According to PBEsol, LiSr2CuO4 [P4/mmm] has a calculated widest gap near the Fermi level of 0.258 eV and a calculated gap between filled and empty levels of 0.258 eV.

At the HSE06 level, TiS3 [P21/m] shows a calculated widest gap near the Fermi level of 1.092 eV and a calculated gap between filled and empty levels of 1.092 eV. Experiment gives TiS3 (P21/m) an optical gap of 1.0 eV (rounded literature value).

At the r2SCAN level, a Te atom occupying a Mg lattice site in magnesium methanide [Fm-3m] (substituted fraction x = 1/32) shows a calculated widest gap near the Fermi level of 0.690 eV and a calculated gap between filled and empty levels of 0.690 eV.

At the HSE06 level, a neutral Te-site vacancy (next to 2 Cd and 2 Pb) in PbCd$_{5}$S$_{3}$Te$_{3}$ [Cm] (36 atoms per supercell) shows a calculated widest gap near the Fermi level of 1.207 eV and a calculated gap between filled and empty levels of 1.207 eV.